Computed values

1. famatinite-type Cu₃AsSe₄: PET-OMat-S (machine-learned potential) formation energy -0.15 eV/atom; vs experiment: formation enthalpy -150 kJ/mol (at 298 K, by electromotive force measurements)
2. SnBr₂ [Pnma, no. 62], biaxially strained by -3.6% in the (001) plane, cell otherwise fixed: rev-vdW-DF2 (remark: doubtful) mean electron effective mass 0.54 m_e